DFT results

Within RPA@r²SCAN, Cu3Au-type Ir3V is found to have a formation energy of -0.53 eV per atom. Within LDA, CaF6Pd (space group Fm-3m) (biaxially strained by +1% in the (111) plane) is found to have a volume of 16.9 Å³ per atom. As measured, unstrained CaF6Pd (R-3) has a volume of 14.18 Å³/atom (diffraction). Within HSE12+SOC, HfLaNbO6 (space group P-31c) (biaxially strained by -1% in the (0001) plane) is found to have a computed band gap of 5.89 eV. AsCdSbSr2 (space group Cmc21) (biaxially strained by +1% in the (010) plane) was studied in TASK, where its computed band gap equals 1.34 eV. Within HSE06, AsGa2InP2 (space group I-4m2) (remark: doubtful: it includes the strain energy of another functional's geometry) is found to have a formation energy of -0.42 eV per atom. AcBiRb2S4 (space group P2/m) was studied in PBEsol (remark: doubtful), where its electron effective mass equals 0.39 electron masses. Within r2SCAN, ordered Ba0.5Sr0.5CaSi (space group Pmn21) is found to have an electron effective mass of 0.26 electron masses. Within HSE06, Ag3HfF7 (space group Cm) is found to have a volume of 15.9 Å³ per atom. Ge3SeTe2 (space group P3m1) was studied in r2SCAN, where its electron effective mass equals 0.22 electron masses. Within vdW-DF-C09, Mo2W (space group P4/mmm) (in the TaMo2 lattice) is found to have a computed band gap of 0.00 eV. Within HSE06, InMg (space group P4/mmm) (remark: without LO-TO splitting) is found to have a highest zone-center phonon of 197 cm⁻¹. Within PBEsol, AlPd3Pt4 (space group I4/mmm) is found to have an elastic constant C33 of 306.8 GPa, an elastic constant C44 of 95.32 GPa, a Poisson's ratio (Hill average) of 0.359, a longitudinal speed of sound in a polycrystal of 4.596 km/s, a transverse speed of sound in a polycrystal of 2.154 km/s and an elastic Debye temperature of 295.5 K. Cs2F6Hf (space group P-3m1) was studied in r²SCAN+D3(BJ)-ATM (remark: without LO-TO splitting), where its highest zone-center phonon equals 585 cm⁻¹. CsRhTe2 (space group R-3m) was studied in RPA@r²SCAN, where its formation energy equals -0.71 eV per atom. Within r²SCAN+rVV10, Rh3Sn (space group P63/mmc) is found to have a formation energy of -0.29 eV per atom. Mg2Hf2AsP3 (space group Pm) (at 3 GPa) was studied in r2SCAN, where its lowest optical phonon at the zone centre (negative if imaginary) equals 66.43 cm⁻¹. GeLi2N2O2Zr (space group Pmm2) was studied in LDA (remark: doubtful: it includes the strain energy of another functional's geometry), where its formation energy equals -1.78 eV per atom. O10Pb4Zr3 (space group I4/mmm) was studied in HSE06, where its volume equals 14.8 Å³ per atom. GeO4Zr (space group Cmmm) (pressurized to 6 GPa) was studied in r2SCAN, where its volume equals 10.9 Å³ per atom. In experiments on GeO4Zr (I41/a) at ambient pressure, the volume is 10.41 Å³/atom (diffraction). Within HSE06, cubic FeLaO3 (space group Pm-3m) (remark: doubtful) is found to have a computed band gap of 1.19 eV. Within rSCAN, Pt3Ru (space group Pmmm) (in the RuIr3 lattice) is found to have a computed band gap of 0.00 eV. Within r2SCAN, ordered Mg1.5Zn0.5Ag (space group P4/mmm) is found to have a phonon-limited resistivity at 300 K of 6.0 μΩ cm. LiGaS2 (space group I-42d) (on the lattice of LiAlS2) was studied in HSE06, where its computed smallest direct gap equals 4.294 eV. Measurements on unstrained LiGaS2 (orthorhombic Pna21) find a band gap of 4.15 eV (single crystal, optical absorption). Cu2C (space group Fm-3m) was studied in r2SCAN, where its lowest optical phonon at the zone centre (negative if imaginary) equals 207.9 cm⁻¹. CFe3Pd (space group Pm-3m) was studied in rSCAN, where its volume equals 11.5 Å³ per atom. AgRuTi4 (space group P4/mmm) was studied in PBEsol, where its phonon-limited resistivity at 300 K equals 17.6 μΩ cm. MoW2 (space group Cmmm) was studied in HSE06 (remark: without LO-TO splitting), where its highest zone-center phonon equals 261 cm⁻¹. Within r2SCAN, AsGaIn2Sb2 (space group P3m1) (biaxially strained by -0.75% in the (0001) plane) is found to have a strain normal to the (0001) plane of 0.406 %. Within r2SCAN, AlBa2Zn (space group R3m) is found to have a phonon-limited resistivity at 300 K of 116.6 μΩ cm. ordered Sc0.5Al0.5N (space group R3m) (biaxially strained by +3% in the (0001) plane) was studied in HSE06, where its computed smallest direct gap equals 4.242 eV. Within PBEsol, CHf2NTa (space group R3m) is found to have a lowest optical phonon at the zone centre (negative if imaginary) of 88.00 cm⁻¹, a resistivity from phonons at 300 K (in the basal plane) of 37.26 μΩ cm, a resistivity from phonons at 300 K (along c) of 23.82 μΩ cm, an electron-phonon coupling constant λ of 0.282 and an electrons' mean free path at 300 K of 8.544 nm. Within GFN1-xTB (tight binding), CSi7 (space group P-4m2) (pressurized to 5 GPa) is found to have a volume of 18.0 Å³ per atom.